Simulation summary

HSE06+D3 run on α-uranium disilicide finished: average volume per atom = 17.9 Å³/atom; vs observed: volume 18.14 Å³/atom (diffraction)
r²SCAN-L run on Cs3Cu2I5 in Pnma finished: average volume per atom = 43.2 Å³/atom; vs observed: volume 42.61 Å³/atom (diffraction)
r2SCAN run on CsErZnSe₃ in Cmcm finished: average volume per atom = 30.0 Å³/atom; vs observed: volume 29.45 Å³/atom (153 K, diffraction)
BEEF-vdW run on In4(P2S6)3 in P21/c finished: average volume per atom = 24.9 Å³/atom; vs observed: volume 22.39 Å³/atom (diffraction)
OFR2 run on delta-AuSn finished: average volume per atom = 22.6 Å³/atom; vs observed: volume 22.35 Å³/atom (diffraction)
revPBE+D3 run on BaEu₂ZnO₅ in Pnma finished: average volume per atom = 14.5 Å³/atom; vs observed: volume 14.48 Å³/atom (diffraction)
rev-vdW-DF2 run on calcite-type iron borate in R3̄c finished: average volume per atom = 9.0 Å³/atom; vs observed: volume 8.95 Å³/atom (diffraction)
HSE06 run on Zn₃As₂ (zinc arsenide) in P4₂/nmc finished: average volume per atom = 21.0 Å³/atom; vs observed: volume 20.33 Å³/atom (diffraction)
r2SCAN run on 211 MAX phase chromium aluminum carbide finished: average volume per atom = 11.3 Å³/atom
r2SCAN run on Cs₂HfF₆ (cesium hexafluorohafnate) in P3̄m1 finished: average volume per atom = 19.5 Å³/atom; vs observed: volume 19.65 Å³/atom (diffraction)
r²SCAN0 run on chalcopyrite silver indium selenide in I4̄2d finished: average volume per atom = 27.8 Å³/atom; vs observed: volume 27.27 Å³/atom (diffraction)
r²SCAN+rVV10 run on Yb₂Ni₁₂P₇ in P6̄ finished: average volume per atom = 12.0 Å³/atom; vs observed: volume 12.36 Å³/atom (diffraction)
r²SCAN+rVV10 run on Pb₇Bi₄Se₁₃ in C2/m finished: average volume per atom = 29.1 Å³/atom; vs observed: volume 28.80 Å³/atom (300 K, diffraction)
MS2 run on hexagonal lanthanum bromide finished: average volume per atom = 31.4 Å³/atom; vs observed: volume 30.98 Å³/atom (diffraction)
PBE run on ZnSb₂O₆ (zinc antimonate) in P4₂/mnm finished: average volume per atom = 11.8 Å³/atom; vs observed: volume 11.19 Å³/atom (diffraction)
PET-OMATPES (a learned potential that was trained on r²SCAN), at its own relaxed structure and not DFT's run on Na₂B₈O₁₃ (disodium octaborate) in P2₁/c finished: average volume per atom = 10.3 Å³/atom; vs observed: volume 10.70 Å³/atom (diffraction)
AM05 run on CsCl-type thallium chloride finished: average volume per atom = 27.9 Å³/atom; vs observed: volume 29.68 Å³/atom (diffraction)
optB86b-vdW run on orthorhombic germanium monosulfide finished: average volume per atom = 20.7 Å³/atom; vs observed: volume 20.54 Å³/atom (diffraction)
r²SCAN+rVV10 run on EuZnGeS₄ in Fddd finished: average volume per atom = 22.3 Å³/atom; vs observed: volume 23.04 Å³/atom (296 K, diffraction)
PBE+D3 run on alpha-manganese sulfate (remark: D3 may have made this false) finished: average volume per atom = 12.1 Å³/atom; vs observed: volume 12.09 Å³/atom (diffraction)
r2SCAN run on Mg7Si4O14(OH)2 in C2 finished: average volume per atom = 9.3 Å³/atom; vs observed: Mg7Si4O14(OH)2 (Pmma): volume 9.28 Å³/atom (diffraction)
BLYP run on NbS₂Cl₂ in C2/m (remark: it relaxed far from the starting structure) finished: average volume per atom = 43.7 Å³/atom; vs observed: volume 21.90 Å³/atom (diffraction)
BLYP run on cubic Laves phase NdIr₂ finished: average volume per atom = 19.9 Å³/atom; vs observed: volume 18.33 Å³/atom (diffraction)
BEEF-vdW run on D024 ZrPd₃ in P6₃/mmc finished: average volume per atom = 16.7 Å³/atom; vs observed: volume 15.74 Å³/atom (diffraction)